First-principles data

Formula, Symmetry, Case, lab value, Method, Remark, Result
Ba2GeAs2, P21/c, "Sb on the As site (SbAs) (site 2 of 2), 1-in-16 replacement", -, PBEsol, -, substitution energy 0.35 eV
TaSrBa2O6, C2/m, "(010)-oriented surface, film thickness 6.0 Å", -, HSE06, -, theoretical band gap 0.00 eV
GaPd2Sc2, Immm, -, -, r2SCAN, -, formation energy -0.86 eV per atom
La2NiPtO6, C2/m, "Cu substituting for Ni, 1 in 4", -, PBEsol, not the ground state, net spin moment of the cell 7 μB; largest spin moment on one atom 1.451 μB
La3Bi2Se, P-3m1, "(10-10) surface, 15.7 Å film", -, HSE06, -, density of states within about 0.2 eV of the Fermi level 0.330 states/eV per atom
Al5Cu2Co2Ir, C2/m, "Ga on the Al site (GaAl) (next to 3 Al, 3 Co, 3 Cu and 2 Ir), 1-in-15 replacement", -, r2SCAN, -, lattice constant a 11.95 Å; lattice constant b 3.981 Å; lattice constant c 6.650 Å; mean distance from the doped site to its 11 nearest neighbours 2.657 Å; change in volume per atom 0.073 %
ordered In0.8Ga0.2As, I-4, -, "In0.8Ga0.2As (alloy, zinc blende, F-43m): band gap = 0.52 eV (film, 300 K, photoluminescence)", HSEsol, -, theoretical smallest direct gap 0.415 eV
GaTi2, Cmcm, "Hf on the Ti site (HfTi) (next to 4 Ga and 8 Ti), 1-in-24 replacement", -, optPBE-vdW, doubtful: it includes the strain energy of another functional's geometry, substitution energy 0.44 eV
TaW2SnS8, -, "Se substituting for S (next to 3 W) in a sheet, 1 in 32", -, WC, -, work function 5.82 eV
NbK2RbO4, I-42m, -, -, mBEEF, doubtful: it includes the strain energy of another functional's geometry, formation energy -2.46 eV per atom
WTaN, P3m1, "(11-20)-oriented surface, film thickness 4.6 Å", -, r2SCAN, -, density of states within about 0.2 eV of the Fermi level 0.798 states/eV per atom
Sn3Pb4S7, Cm, "neutral Sn antisite on the Pb site (SnPb) (site 3 of 4), 42 atoms per supercell, pure elements as reference", -, PET-MAD-S 1.6 (machine-learned potential), -, formation energy 0.45 eV
Nb4Pb2SrBa2O15, P3m1, -, -, MACE-MPA-0 (machine-learned potential), -, formation energy -2.67 eV per atom
Zn3S2Se, P63mc, "neutral Se monovacancy (VSe), 48-atom host supercell", -, HSE06, -, theoretical widest gap near the Fermi level 1.998 eV; theoretical gap between filled and empty levels 1.998 eV
tritin tetroxide, P21/c, -, -, HSE06, doubtful: it includes the strain energy of another functional's geometry, formation energy -1.47 eV per atom
AlB2-type manganese diboride, P6/mmm, "S on the B site (SB), 1-in-16 replacement", -, HSE06, -, density of states within about 0.4 eV of the Fermi level 0.201 states/eV per atom; largest spin moment on one atom 3.981 μB
Ga7AlP8, R3m, "Zn substituting for Ga (site 1 of 7), 1 in 21", -, HSE06, -, theoretical gap between filled and empty levels 0.000 eV
ZnNiLa2O6, R-3, "(11-20)-oriented surface, film thickness 8.2 Å", -, r2SCAN, -, electron affinity 5.57 eV
Sn2STe, Pmc21, "(010) surface, 13.8 Å film", -, PBEsol, -, ionization energy 4.70 eV
CdAt2, R-3m, "two-dimensional crystal, 2-layer-thick film", -, rVV10, -, electron affinity 4.46 eV
BiCa8As3O2, Amm2, -, -, PBEsol, -, formation energy -1.71 eV per atom
tantalum(V) oxide, Pmmn, "Rh on the Ta site (RhTa), x_Rh = 25%", -, HSE06, -, theoretical gap between filled and empty levels 0.000 eV
SnHgCa2, Fm-3m, "Cd on the Hg site (CdHg), 1-in-8 replacement", -, rVV10, doubtful: it includes the strain energy of another functional's geometry, substitution energy 0.38 eV
Ni3GeSi, P-6m2, "(11-20) surface, 7.6 Å film", -, mBEEF, -, work function 5.01 eV
ordered InAs0.4Sb0.6, Cm, "Si on the Sb site (SiSb) (site 2 of 3), 1-in-9 replacement", -, optB88-vdW, -, theoretical gap between filled and empty levels 0.000 eV
IrMn5, P-62m, "Zn on the Mn site (ZnMn) (next to 2 Ir and 10 Mn), 1-in-30 replacement", -, r2SCAN, doubtful: the reference from which the result counts may be unsound, substitution energy 0.19 eV
ordered In0.75Al0.25As, Pm, "Cd on the Al site (CdAl) (site 1 of 2), 1-in-4 replacement", -, r2SCAN+D3(BJ)-ATM, doubtful, net spin moment of the cell 0.250 μB; largest spin moment on one atom 0.056 μB
Y5LaP2As4, C2/m, -, -, HSE06, -, theoretical band gap 0.00 eV
Au2Mg5Ba, Immm, -, -, MVS, -, density of states within about 0.2 eV of the Fermi level 0.559 states/eV per atom
BiSrBaAt, R3m, -, -, PBEsol, -, formation energy -1.28 eV per atom
TiWO3, C2/m, "(001) surface, 13.3 Å film", -, HSE06, -, work function 2.83 eV
Ni3Ge, I4/mmm, "(100) surface, 7.2 Å film", -, LDA, -, work function 4.90 eV